{"formula": "NaSrNiF6", "sg": "P-31c", "xc": "PBE+U", "atomic volume [Å³/atom]": 15.0}
{"formula": "SnGeSiN4", "sg": "Pm", "case": "-1.5% (100) biaxial strain", "xc": "PBE0@PBE", "calculated bandgap energy [eV]": 3.43}
{"formula": "Zr5TiN6", "sg": "Pmmm", "xc": "PBEsol", "near-Fermi-level density of states (DOS, window half-width ≈ 0.4 eV) [states/eV per atom]": 0.346}
{"formula": "PdAuSn8", "sg": "C222", "xc": "PBE", "enthalpy of formation [eV atom⁻¹]": -0.15}
{"formula": "AlMoCo6", "sg": "P-6m2", "case": "-0.8% (11-20) biaxial strain", "xc": "SevenNet-l3i5 (machine-learned potential)", "E_strain [meV/atom]": 1.222, "average in-plane stress (σxx + σyy)/2 (tensile > 0) [GPa]": -2.125}
{"formula": "zinc-blende InSb", "sg": "F-43m", "xc": "PBEsol", "atomic volume [Å³/atom]": 34.6, "observed": "volume 34.12 Å³/atom (diffraction)"}
{"formula": "Li2CdSiS4", "sg": "I-4", "xc": "PBE", "remark": "without LO-TO splitting", "top zone-centre optical mode [1/cm]": 488}
{"formula": "wurtzite aluminum nitride", "sg": "P63mc", "xc": "r2SCAN+D3(BJ)-ATM", "static dielectric constant": 8.1, "observed": "static permittivity 9.14 (wurtzite, 300 K, reflectivity)"}
{"formula": "HfSi2C3", "sg": "P3m1", "xc": "LDA", "remark": "doubtful", "me* [m_e]": 0.66}
{"formula": "cadmium sulfide", "sg": "F-43m", "case": "constrained to the CdSe lattice", "xc": "GW (G₀W₀@PBE)", "calculated direct gap Eg,dir [eV]": 1.351, "observed": "unstrained CdS (wurtzite, P63mc): band gap 2.42 eV (at Γ)"}
{"formula": "Ba2LaNbO6", "sg": "C2/m", "case": "ε_[001] = +1.5%, uniaxial", "xc": "PBE", "lattice constant a [angstrom]": 10.62, "b-axis length [angstrom]": 6.096, "c [angstrom]": 6.296, "density [g cm⁻³]": 6.032, "mean NN distance [angstrom]": 2.205, "min. Ba–1NN distance [angstrom]": 2.747}
{"formula": "tin", "sg": "Pm-3m", "xc": "PBEsol", "Poisson's ratio from the Hill-averaged bulk and shear moduli": 0.369, "observed": "Sn (β (white), I41/amd): Poisson's ratio 0.332"}
{"formula": "ordered Sc0.6Al0.4N", "sg": "C2/m", "xc": "r2SCAN", "min. N–1NN distance [angstrom]": 2.068, "first-shell N bond distance (max.) [angstrom]": 2.306}
{"formula": "zinc-blende ZnS", "sg": "F-43m", "xc": "PBE", "mean electronic dielectric constant ε∞": 5.997, "directionally averaged long-wavelength refractive index": 2.449, "linear birefringence (e-ray index minus o-ray index)": 0.000, "observed": "electronic permittivity 5.35 (zincblende), refractive index 2.36 (β, single crystal, at 600 nm); ZnS (wurtzite, P63mc): size of the birefringence 0.004 (single crystal, at 1400 nm)"}
{"formula": "ScGa2BP4", "sg": "Pm", "xc": "LDA", "me* [m_e]": 0.46}
{"formula": "TiPd2Hg", "sg": "Fm-3m", "case": "constrained to the TiPd2Zn lattice", "xc": "PBE", "calculated bandgap energy [eV]": 0.00}